compound; space group; case; functional; theoretical band gap [eV]; measured
In1 S1; No. 187; -; r²SCAN+D3(BJ); 1.13; In1 S1 (orthorhombic, Pnnm): band gap 2.11 eV (single crystal, 10 K, optical absorption)
Ge3 O8 Zr1; No. 13; P2/c atomic arrangement with 50% mixed pairs; r²SCAN0; 5.50; -
SnPbO3; Amm2; -3.6% biaxial strain in the (001) plane; DFT-HSE06; 3.26; unstrained SnPbO3 (Fd-3m): band gap 2.8 eV (powder, UV-vis diffuse reflectance)
Au1 Ga1 Te2; No. 140; -; DFT (LDA); 0.00; -